[r2SCAN meta-GGA] Ag3AlGa2O6 (C2/m), uniaxially strained by -1% along [001]: softest optical mode frequency at q = 0 (negative if unstable) = 83.33 1/cm, ε_∞ (isotropic average) = 5.462, directionally averaged long-wavelength refractive index = 2.337
[HSEsol] MoNi (Pmma), constrained to the MoIr lattice: calculated E_gap = 0.0 eV
[M06] NaHf2N3 (P-3m1), ε_biax = +1% in the (0001) plane: calculated E_gap = 3.8 eV
[DFT (PBEsol)] Mg5S3SeTe (Imm2), under 1 GPa pressure: softest optical mode frequency at q = 0 (negative if unstable) = 42.62 1/cm, ε_∞ (isotropic average) = 4.662, directionally averaged long-wavelength refractive index = 2.159
[PET-OMat-S (machine-learned potential)] WMoGe2Si2 (Amm2): isotropic shear modulus μ (Hill approximation) = 137.3 GPa, Hill-averaged Young's modulus = 328.6 GPa, ν_VRH = 0.197, polycrystalline longitudinal elastic wave velocity v_l = 6.289 km s⁻¹, isotropic aggregate V_S = 3.864 km s⁻¹, Debye temperature from elastic constants = 520.8 K
[HSE06 hybrid DFT] BaSrHf2O6 (R3), applied [0001]–[11-20] shear of +2.25%: calculated E_gap = 6.1 eV
[DFT-LDA] PtNi (R-3m), ε_biax = -1% in the (11-20) plane: net magnetic moment μ = 0.4 μB per atom [observed: unstrained Ni0.5Pt0.5 (alloy, Fm-3m): saturation moment per atom = 0.22 μB (average moment per atom)]
[PBE0] Be2Zn3S4Se (I-4m2): calculated E_g^dir = 4.565 eV, isotropic shear modulus μ (Hill approximation) = 43.54 GPa, Hill-averaged Young's modulus = 110.8 GPa, single-crystal elastic constant C11 = 146.6 GPa, single-crystal elastic constant C12 = 31.96 GPa, single-crystal elastic constant C13 = 62.22 GPa
[r2SCAN+D3(BJ)] YAl3N4 (R3m): V/N = 12 A^3/atom
[DFT (PBEsol)] AuSbAs2 (I-42d): single-crystal elastic constant C33 = 81.60 GPa, single-crystal elastic constant C44 = 22.05 GPa, ν_VRH = 0.384, polycrystalline longitudinal elastic wave velocity v_l = 3.487 km s⁻¹, isotropic aggregate V_S = 1.513 km s⁻¹, Debye temperature from elastic constants = 170.2 K
[PET-MAD-S 1.6 (machine-learned potential)] monoclinic Cu2SiS3: ΔE_f = -0.6 eV atom⁻¹
[MACE-MPA-0 (machine-learned potential)] Ba2Au4ZnGaIn2 (C222), ε_biax = +1% in the (001) plane: V/N = 26 A^3/atom
[MS2] W3Rh (Fm-3m): average DOS within approximately ±0.2 eV of the Fermi level = 1.425 states/eV per atom, mean Fermi velocity ⟨v_F⟩ = 2.823 10⁵ m/s
[r2SCAN+rVV10] Mg6CuAg (I4/mmm): average DOS within approximately ±0.2 eV of the Fermi level = 0.301 states/eV per atom
[DFT (PBEsol)] HfNF (R-3m): calculated E_gap = 2.4 eV
[DFT-LDA] Mg6Ir2Au (P-3m1): average DOS within approximately ±0.2 eV of the Fermi level = 0.398 states/eV per atom
[SevenNet-l3i5 (machine-learned potential)] Ti2Ru3Al (P4/mmm), +3.6% biaxial strain in the (001) plane, other dimensions held: softest optical mode frequency at q = 0 (negative if unstable) = 88.95 1/cm
[PET-OMat-S+D3(BJ) (machine-learned potential)] MgCd2SeSTe (Cm), ε_biax = +3% in the (001) plane (remark: without LO-TO splitting): highest phonon wavenumber at q = 0 (without LO–TO splitting) = 324 1/cm
[HSE06 hybrid DFT] BaPdO3 (P6_322) (remark: doubtful: it includes the strain energy of another functional's geometry): ΔE_f = -1.4 eV atom⁻¹
[HSE06 hybrid DFT] LaZnGe3 (I-4m2): ΔE_f = -0.3 eV atom⁻¹
[PET-OMat-S (machine-learned potential)] CaPdAuP2 (I-4m2): single-crystal elastic constant C44 = 33.41 GPa, ν_VRH = 0.376, polycrystalline longitudinal elastic wave velocity v_l = 4.199 km s⁻¹, isotropic aggregate V_S = 1.875 km s⁻¹, Debye temperature from elastic constants = 240.0 K
[HSE06 hybrid DFT] CdHg2Te3 (P3m1): calculated E_g^dir = 0.309 eV
[SOGGA] KAgCaSeS (P-1): hole eff. mass (directional harmonic avg.) = 1.943 m₀
[r2SCAN meta-GGA] Al5PSb4 (Imm2) (remark: without LO-TO splitting): highest phonon wavenumber at q = 0 (without LO–TO splitting) = 406 1/cm